Computed values

With DFT (PBEsol), we obtain for tetragonal AgBa2CuN in P4/mmm a volume of 23.8 Å³ per atom.
Calculations on Nb3Al5 in Fmm2 with DFT (PBEsol) yield a volume of 16.5 Å³ per atom.
Calculations on Ti2CoIn in F-43m with SevenNet-l3i5 (machine-learned potential) yield a volume of 16.1 Å³ per atom.
Calculations on cubic CuGaMgPd in F-43m with HSE12s yield a volume of 14.7 Å³ per atom.
With DFT (PBEsol), we obtain for trigonal CsF6GeLi in P312 ((0001) in-plane biaxial strain of -3%) a volume of 16.1 Å³ per atom.
With MS-PBEl, we obtain for tetragonal Al3Co2W in P4/mmm a volume of 12.7 Å³ per atom.
With r2SCAN+D3(BJ), we obtain for NOClF4 in I4cm (remark: doubtful) a volume of 14.0 Å³ per atom.
Calculations on orthorhombic Ni4SnY in Cmmm with DFT (PBEsol) yield a volume of 14.8 Å³ per atom.
With r2SCAN+SOC, we obtain for rhombohedral As2BrCa4I in R-3m a volume of 29.7 Å³ per atom.
Calculations on cubic AuGaHf in F-43m with r2SCAN meta-GGA yield a volume of 20.1 Å³ per atom.
Calculations on monoclinic Nb3O10V in Pm with r2SCAN+D3(BJ) yield a volume of 12.2 Å³ per atom.
Calculations on CSe2 in C2/c with rVV10 yield a volume of 28.4 Å³ per atom.
With WC, we obtain for tetragonal Bi2BrLaO4 in P4/mmm (-1.6% strain applied along the [100] axis) a volume of 18.3 Å³ per atom.
Calculations on hexagonal AlNbTi in P6_3/mmc with SCAN+rVV10 yield a volume of 16.6 Å³ per atom.
Calculations on tetragonal AgNi5 in P4/mmm with BLYP yield a volume of 12.8 Å³ per atom.
Calculations on cubic ordered MgTe0.25Se0.75 in Pm-3m ((111) in-plane biaxial strain of +2%) with HSE06 hybrid DFT yield a volume of 22.5 Å³ per atom.
Calculations on orthorhombic InS in Pnnm ((010) in-plane biaxial strain of -3%) with DFT-LDA (remark: doubtful: it relaxed to a cell whose proportions differ from the given one's by over 8%) yield a volume of 21.3 Å³ per atom. When unstrained InS (Pnnm) is measured, the volume is 23.29 Å³/atom (diffraction).
Calculations on α-O7V2Zn2 in C2/c ((001) in-plane biaxial strain of +3%) with PET-OMAD-S (machine-learned potential) yield a volume of 13.7 Å³ per atom. When unstrained O7V2Zn2 (C2/m) is measured, the volume is 12.71 Å³/atom (diffraction).
With HSE06 hybrid DFT, we obtain for monoclinic In2N6Sc3Y in P2/m a volume of 12.2 Å³ per atom.
Calculations on triclinic CrMoTa4Ti4 in P-1 ((001) in-plane biaxial strain of -3.6%) with optB88-vdW yield a volume of 16.1 Å³ per atom.
Calculations on Ba3PtO4 in I4/mmm with r2SCAN+SOC yield a volume of 18.2 Å³ per atom.
Calculations on rhombohedral ClFGdI in R3m with SevenNet-l3i5+D3(BJ) (machine-learned potential) yield a volume of 25.0 Å³ per atom.
With DFT-LDA, we obtain for monoclinic AlAs3GaIn2P in Cm a volume of 24.1 Å³ per atom.
With MACE-MPA-0 (machine-learned potential), we obtain for rhombohedral BaIr2Ru in R3m a volume of 24.0 Å³ per atom.